Simulation summary

We ran DFT-PBEsol on AlPS4 [I-4] (under biaxial strain of -3% in the (001) plane) and found that its atomic volume is 21.4 Å³ per atom. In experiments on unstrained AlPS4 (P222), the volume is 23.99 Å³/atom (diffraction).

We ran HSEsol on LiIn3P2Se2 [P-4m2] and found that its theoretical energy band gap is 1.62 eV.

We ran r²SCAN+D3(BJ)-ATM on SnPt3S8 [C2/m] and found that its me* is 0.45 m0.

When Sr2CdC3N6 [C2/m] is calculated with DFT (LDA), the directional harmonic mean hole mass ⟨1/mh*⟩⁻¹ is 1.123 m0 and the energy of mixing ΔE_mix (reference states: CdCN2 and SrCN2, both in space group R-3m) is 9.247 meV per atom.